Calculated properties

alpha-TeO₂; SevenNet-0 (machine-learned potential); average volume per atom 15.8 Å³ per atom; vs measured: volume 14.70 Å³/atom (diffraction)
SnS (F-43m); vdW-DF2; average volume per atom 37.8 Å³ per atom; vs measured: SnS (Pnma): volume 24.31 Å³/atom (diffraction)
NiSi2 (Fm-3m), +3% uniaxial strain along [001], other dimensions held; PBEsol; lowest zone-center optical phonon frequency (negative if imaginary) 291.0 cm-1
monoclinic Mg₃Zn₅O₈ (magnesium zinc oxide) (No. 6); LAK (remark: doubtful); hole effective mass mh* harmonically averaged over directions 1.017 m_0
orthorhombic Cd₂PbSnS₄ (cadmium lead tin sulfide) (No. 65); PBEsol; formation energy per atom -0.49 eV atom⁻¹
trigonal W₃MoSe₄Te₄ (No. 156), (0001) in-plane biaxial strain of -3%, no out-of-plane cell relaxation; SCAN; calculated band gap 0.55 eV
rhombohedral MgZnSe₂ (magnesium zinc selenide) (No. 166); PBE (remark: without LO-TO splitting); highest optical phonon frequency at Γ 259 cm-1
trigonal CdZnO₂ (cadmium zinc oxide) (No. 156), -1% uniaxial deformation along [0001]; PBEsol; strain averaged over the two transverse directions 0.427 %
monoclinic Ti₃Se₂O₄ (No. 5), -1.5% (001) biaxial strain; PBE; energy relative to the unstrained structure 1.550 meV/atom; mean in-plane normal stress in the tension-positive convention -0.597 GPa
orthorhombic tridymite (SiO₂) (No. 20), +1.5% uniaxial deformation along [100]; PBEsol+D3; average volume per atom 13.6 Å³ per atom; vs measured: unstrained SiO2 (C2221): volume 15.08 Å³/atom (diffraction)
trigonal GaAlAs₂ (gallium aluminum arsenide) (No. 156), -1% (0001) biaxial strain; AM05 (remark: without LO-TO splitting); highest optical phonon frequency at Γ 361 cm-1
BaBiO3 (Pm-3m); r2SCAN; formation energy per atom -2.01 eV atom⁻¹
rhombohedral In₃AlO₆ (indium aluminum oxide) (No. 146); LDA; average volume per atom 11.3 Å³ per atom
rhombohedral PbGeSSe (No. 160); mBJ; calculated band gap 0.54 eV
orthorhombic Sn₃SiO₈ (No. 65); SevenNet-0 (machine-learned potential) (remark: without LO-TO splitting); highest optical phonon frequency at Γ 760 cm-1
L12 PdFe3 (Pm-3m), spins ferromagnetic; LDA; electronic DOS in a window of about ±0.4 eV centered on the Fermi energy 1.145 states/eV per atom; spin polarisation near the Fermi level -59.17 %; highest spin magnetic moment among all atomic sites 2.723 μ_B